1. Au3Ni (No. 123), -4.5% biaxial strain in the (001) plane: r2SCAN+rVV10 average volume per atom 15 A^3/atom
2. P2Se3 (No. 164): HSE06+D3(BJ) average volume per atom 20 A^3/atom
3. BiAl2Ni3 (No. 187): PBEsol formation energy from the elements -0.3 eV per atom
4. CdSiN2 (No. 166), on the lattice of CdCN2: LDA calculated band gap 0.0 eV
5. Y2TeS (R-3m): HSE06 average volume per atom 25 A^3/atom
6. SnGeSiO6 (P312), -3% biaxial strain in the (0001) plane: HSE06 calculated direct band gap 5.128 eV, energy relative to the unstrained structure 30.64 meV atom⁻¹, ⟨σ∥⟩ (tension positive) -17.76 GPa
7. BiAlRbH (No. 156): HISS+SOC calculated band gap 1.0 eV
8. CuRbSe (No. 194): HSE06 mass density 4.758 g/cm3, average nearest-neighbour interatomic distance 2.808 Å, a-axis lattice constant 4.223 Å, length of lattice vector c 10.30 Å, ⟨d⟩ from the Rb site to its 12 NNs 3.547 Å
9. AgSrSCl (No. 129): PET-OMAD-S (machine-learned potential) (remark: without LO-TO splitting) highest phonon wavenumber at q = 0 (without LO–TO splitting) 268 1/cm
10. Ag3Cu2 (No. 12): PBEsol minimum optical phonon frequency ω_min at the Γ point (imaginary modes negative) 99.81 1/cm
11. Al4N2PSb (No. 8): r2SCAN+SOC N(E) within ~0.2 eV of EF 0.252 states/eV per atom
12. Cu3TlO2 (No. 3): r2SCANh calculated direct band gap 0.818 eV
13. AuCd2AlS4 (I-42m): r2SCAN+rVV10+SOC formation energy from the elements -0.8 eV per atom
14. Cd2Rh3Sb (No. 164), on the lattice of Rh3Zn2Sb: SevenNet-l3i5 (machine-learned potential) minimum optical phonon frequency ω_min at the Γ point (imaginary modes negative) 100.0 1/cm
15. TaYBa2O6 (No. 12), on the lattice of Ba2LaTaO6: PBEsol calculated band gap 3.4 eV; vs expt.: unstrained TaYBa2O6 (Fm-3m): band gap = 4.6 eV (powder, diffuse reflectance)
16. OsSi4Sb4 (No. 1): PBEsol minimum optical phonon frequency ω_min at the Γ point (imaginary modes negative) 93.13 1/cm